Within DFT (PBEsol), zirconium oxide (P4₂/nmc, #137) is found to have an electron effective mass of 0.76 m_e.
Within DFT (PBEsol), S2 Se1 Zn3 (P3m1, #156) is found to have an electron effective mass of 0.13 m_e.
Li4SrS2Br2 (P4/mmm) was studied in DFT (PBE), where its electron effective mass equals 0.65 m_e.
Ag1 Cl6 Cs1 K1 Sb1 (F4̄3m, #216) was studied in optB88-vdW, where its electron effective mass equals 0.35 m_e.
Within optB88-vdW, ordered In₀.₃₇₅Al₀.₆₂₅Sb (Cm, #8) is found to have an electron effective mass of 0.05 m_e.
Within DFT (PBEsol), Na2La2Ti3O10 (I4/mmm) (+3% biaxial strain in the (001) plane) is found to have an electron effective mass of 0.63 m_e.
ordered Cd₀.₈₇₅Zn₀.₁₂₅Se (P3m1, #156) was studied in LAK, where its electron effective mass equals 0.13 m_e.
Within TASK, ordered CdS₀.₂₅Se₀.₅Te₀.₂₅ (Cm, #8) is found to have an electron effective mass of 0.15 m_e.
Within RPBE, ordered GeS₀.₂₅Se₀.₃₇₅Te₀.₃₇₅ (Pmm2, #25) is found to have an electron effective mass of 0.20 m_e.
Ba1 O6 Pb1 Zr2 (Pmm2, #25) was studied in DFT (PBE), where its electron effective mass equals 0.65 m_e.
Bi2GaAlO6 (P-6m2) was studied in DFT (PBEsol), where its electron effective mass equals 0.28 m_e.
ordered In₀.₅Ga₀.₅P (Cm, #8) was studied in DFT (r2SCAN), where its electron effective mass equals 0.11 m_e. As measured, In0.5Ga0.5P (alloy, F-43m) has an electron mass of 0.092 m_e (film, optically detected cyclotron resonance).